{"formula": "AlIn3N2PAs", "sg": "P1, no. 1", "case": "-3% uniaxial strain parallel to [001]", "xc": "PBEsol", "volume [Å³/atom]": 19}
{"formula": "eta-AuSn4", "sg": "Ccce, no. 68", "case": "biaxial ε∥ = +1.6%, (010) plane", "experiment": "unstrained AuSn4 (Aea2): volume = 24.84 Å³/atom (diffraction)", "xc": "AM05", "volume [Å³/atom]": 26}
{"formula": "Ti2Ni", "sg": "I4/mmm, no. 139", "experiment": "Ti2Ni (Fd-3m): volume = 14.94 Å³/atom (diffraction)", "xc": "rMS-RPBEl", "volume [Å³/atom]": 15}
{"formula": "CaZnAl6", "sg": "P4/mmm, no. 123", "xc": "LAK", "volume [Å³/atom]": 20}